* ZrCl (R-3m): rev-vdW-DF2 atomic volume 22.5 Å³/atom; vs observed: volume 22.37 Å³/atom (diffraction)